| compound | space group | system | theory | remark | result | expt. |
|---|---|---|---|---|---|---|
| In2Ga2N3As | R3m | (11-20) surface, 7.1 Å film | GGA-PBEsol | - | surface energy 0.82 J/m2 | - |
| orthorhombic perovskite bismuth indate(100) surface | Pna21 | 11.9 Å slab | PBEsol+D3 | - | ionization energy 6.03 eV | - |
| α-PbO2 | Pbcn | S substituting for O, 1 in 16 | r²SCANh | - | calculated widest gap near the Fermi level 0.307 eV; calculated gap between filled and empty levels 0.307 eV | undoped PbO2 (β, P42/mnm): optical gap 1.7 eV |
| 1T-platinum(IV) selenide | P-3m1 | Sb_Pt center, sublattice concentration 1/9 | HSE06+D3(BJ) | doubtful: it includes the strain energy of another functional's geometry | substitution energy 1.28 eV | - |
| InYSe3(010) surface | P21/m | 14.5 Å slab | GGA-PBEsol | - | electron affinity 3.75 eV | - |
| caesium bromide | - | (10-10)-cut slab, around 13 Å in thickness | GW (G0W0 from r²SCAN) | doubtful | calculated smallest direct gap 6.365 eV | - |
| Au6LuY | Pmm2 | - | GGA-PBEsol | - | density of states within about 0.4 eV of the Fermi level 0.350 states/eV per atom; shear modulus (Hill average) 37.11 GPa; Young's modulus (Hill average) 101.6 GPa; highest zone-centre vibration of the computed cell 173.8 cm⁻¹; energy of mixing from YAu3 and LuAu3 in the Pmmn structure 1.291 meV/atom; Poisson's ratio (Hill average) 0.369 | - |
| ZnPr2BaO5 | I4/mcm | - | r²SCAN | - | density of states within about 0.4 eV of the Fermi level 0.144 states/eV per atom; spin polarisation near the Fermi level 100 %; largest spin moment on one atom 1.885 μB | - |
| Hf4TaNb3N8 | Pm | neutral Ta-on-Nb antisite (site 1 of 3), 32-atom cell, from the pure elements | GGA-PBEsol | - | formation energy 0.09 eV | - |
| In5As2P2Sb | P1 | - | GFN1-xTB (tight binding) | - | shear modulus (Hill average) 16.11 GPa; Young's modulus (Hill average) 44.12 GPa; highest zone-centre vibration of the computed cell 332.3 cm⁻¹; energy of mixing from In5As4Sb and In5P4Sb in the I-4 structure -13.63 meV/atom; Poisson's ratio (Hill average) 0.370; Vickers hardness (empirical estimate) 2.432 GPa | - |
| LiH4PCO3 | P21/c | - | r²SCAN+rVV10 | - | volume 9.7 Å³/atom | volume 9.95 Å³/atom (85 K, diffraction) |
| beta-selenious anhydride | Pmc21 | vanadium atom occupying a selenium lattice site (site 2 of 2), sublattice concentration 1/8 | HSE | doubtful: it includes the strain energy of another functional's geometry | substitution energy -5.40 eV | - |
| Ga3ZnSc3Ge2(10-10) surface | P-62m | 17.6 Å slab | HSE | - | calculated band gap 0.00 eV | - |
| Au3Ba4 | P-1 | La_Ba center (5-fold site), sublattice concentration 1/20 | GGA-PBEsol | - | density of states within about 0.4 eV of the Fermi level 0.707 states/eV per atom | - |
| Pd2Cr3 | I4/mmm | - | LDA | - | density of states within about 0.2 eV of the Fermi level 0.991 states/eV per atom | - |
| Ga3P2As | Pmn21 | neutral V_Ga center (next to 3 As and 1 P), pure-element reservoirs, 24-atom supercell | SevenNet-l3i5 (machine-learned potential) | - | formation energy 2.50 eV | - |
| InAg5Au6 | - | (001)-cut slab, ~12 Å slab cut parallel to {110} of the tetragonal parent structure, with Hg occupying the outermost Au sites | r²SCAN | doubtful | density of states within about 0.2 eV of the Fermi level 0.292 states/eV per atom | - |
| Pt3S2Se2Te2(010) surface | Cm | 3.8 Å slab | GGA-PBEsol | - | electron affinity 4.78 eV | - |
| Al3Ag4 | C2/m | - | optB86b-vdW | doubtful: it includes the strain energy of another functional's geometry | formation energy -0.06 eV/atom | - |
| Nb2TaAs(110) surface | I-4 | 14.5 Å slab | HSE | doubtful: it includes the strain energy of another functional's geometry | surface energy 1.94 J/m2 | - |
| nickel orthogermanate | I41/amd | Fe_Ni center, sublattice concentration 1/8 | HSE | - | calculated gap between filled and empty levels 1.938 eV; net spin moment of the cell 18 μB; largest spin moment on one atom 3.658 μB | - |
| Zr4C2NO | R-3m | neutral V_O center, pure-element reservoirs, 32-atom supercell | r²SCAN | - | formation energy 5.09 eV | - |
| Au7Ca | Fm-3m | neutral V_Au center (next to 12 Au), in the gold-rich limit, using a cell of 32 atoms | r²SCAN | - | formation energy 0.63 eV | - |
| HgBeS2 | I-42d | Zn_Be center, sublattice concentration 1/8 | r²SCAN-L | doubtful: it includes the strain energy of another functional's geometry | substitution energy 0.51 eV | - |
| TiSi7C8 | Cm | B substituting for C (site 6 of 8), 1 in 16 | r²SCAN | - | net spin moment of the cell 1 μB; largest spin moment on one atom 0.286 μB | - |
| Sc2Zn3Si | Fmmm | - | vdW-DF3-opt2 | - | calculated band gap 0.00 eV | - |
| ZrMo3C2N2 | C2/m | neutral Mo-on-N antisite, 32-atom cell, from the pure elements | r²SCAN-L | doubtful: it includes the strain energy of another functional's geometry | formation energy 8.14 eV | - |
| CoFe4 | Fmmm | - | r²SCAN | - | volume 11.5 Å³/atom | - |
| In3Al3P5Sb | Pm | Pb substituting for In (next to 4 P), 1 in 6 | HSE | - | calculated widest gap near the Fermi level 0.423 eV; calculated gap between filled and empty levels 0.000 eV | - |
| Zn5Rh2La | Immm | In_Zn center (9-fold site), sublattice concentration 1/20 | GGA-PBEsol | - | density of states within about 0.4 eV of the Fermi level 0.466 states/eV per atom | - |
| Hg4Cd3MgTe8 | Pm | Bi_Hg center (site 1 of 4), sublattice concentration 1/8 | BEEF-vdW | - | calculated widest gap near the Fermi level 0.300 eV; calculated gap between filled and empty levels 0.000 eV | - |
| Al4Ga2AuLa | P4/mmm | - | r²SCAN | - | density of states within about 0.4 eV of the Fermi level 0.230 states/eV per atom | - |